Computed values

MgCu4Sn (space group F-43m), -1% biaxial strain in the (001) plane; r²SCAN; lowest optical phonon at the zone centre (negative if imaginary) 78.35 cm⁻¹
h-BN (space group P63/mmc), +3.6% uniaxial strain along [1-100], other dimensions held; GFN1-xTB (tight binding); energy relative to the unstrained cell 29.39 meV/atom; uniaxial stress, positive in tension 27.15 GPa
Ta3As (space group Pm-3n), on the lattice of V3As; BEEF-vdW (remark: doubtful); density of states within about 0.2 eV of the Fermi level 0.351 states/eV per atom
LaTiPt2Zn (space group I-4m2), +2.25% biaxial strain in the (100) plane, other dimensions held; OFR2; density of states within about 0.2 eV of the Fermi level 1.107 states/eV per atom
half-Heusler TiPtGe (space group F-43m); r²SCAN; birefringence (extraordinary less ordinary index) 0.000
CSi3 (space group P3m1); r²SCAN (remark: without LO-TO splitting); highest zone-center phonon frequency 766 cm-1
monoclinic Cu2SiS3 (space group Cc), strained +1.8% in shear between [010] and [100]; HSE06; theoretical smallest direct gap 2.514 eV; energy relative to the unstrained cell 0.688 meV/atom; shear stress 0.693 GPa; vs measured: unstrained Cu2SiS3 (Cc): band gap 2.56 eV (powder)
Al7P5As2 (space group R3m); DD-r2SCANH; theoretical band gap 2.20 eV
Mg3PBrI2 (space group Pm); PBEsol; static dielectric constant 7.0
intermetallic AuInSn (space group F-43m); r²SCAN; lattice constant a 6.642 Å; density 9.758 g/cm³; mean distance to the nearest neighbour 2.876 Å
Ga4N2PAs (space group R3m); PBEsol; volume 16.1 Å³/atom
SrAg2Se2 (space group P-3m1); PBEsol; volume 23.7 Å³/atom
rubidium tin phosphide RbSnP (space group R3m); r²SCAN; lowest optical phonon at the zone centre (negative if imaginary) 63.78 cm⁻¹; mean lattice thermal conductivity at 300 K 3.860 W/(m K); lattice thermal conductivity across the c axis at 300 K 4.660 W/(m K); lattice thermal conductivity along the c axis at 300 K 2.262 W/(m K); mean lattice thermal conductivity at 300 K with a single isotope of each element 4.011 W/(m K)
strontium yttrium silver sulfide SrYAgS3 (space group Cmcm); PET-OMat-S (machine-learned potential) (remark: without LO-TO splitting); highest zone-center phonon frequency 285 cm-1
Ba2Pd (space group I4/mmm), on the lattice of Sr2Pd; HSE06; theoretical band gap 0.00 eV
antiperovskite AlLa3C; PBEsol; Poisson's ratio (Hill average) 0.253; longitudinal speed of sound in a polycrystal 4.369 km/s; transverse speed of sound in a polycrystal 2.514 km/s; elastic Debye temperature 276.9 K
InBPSb (space group R3m); r²SCAN; lowest optical phonon at the zone centre (negative if imaginary) 14.41 cm⁻¹
intermetallic La2CdCu (space group P4/mmm), at the lattice parameters of La2AgCu; r²SCAN; mean distance to the nearest neighbour 3.169 Å; mean distance from the Cd site to its 14 nearest neighbours 3.516 Å
H4NF (space group P-43m), strained +4.5% in shear between [110] and [001]; PBEsol (remark: without LO-TO splitting); highest zone-center phonon frequency 3067 cm-1; vs measured: unstrained H4NF (P63mc): highest zone-centre phonon 2876 cm⁻¹ (powder, Raman spectroscopy)
intermetallic VCu (space group Cmmm); BEEF-vdW; density of states within about 0.2 eV of the Fermi level 1.143 states/eV per atom; mean Fermi velocity 2.620 10⁵ m/s
intermetallic BaCdIn3 (space group I-4m2), -2% strain applied along the [100] axis; PET-MAD-S 1.6 (machine-learned potential) (remark: without LO-TO splitting); highest zone-center phonon frequency 159 cm-1
MgYCo4 (space group F-43m); r²SCAN; net magnetic moment 0.93 μB/atom
copper molybdenum fluoride CuMoF6 (space group R-3); HSE06 (remark: doubtful); largest spin moment on one atom 1.669 μB
HfSeH2 (space group R3m); TM; formation energy -0.86 eV/atom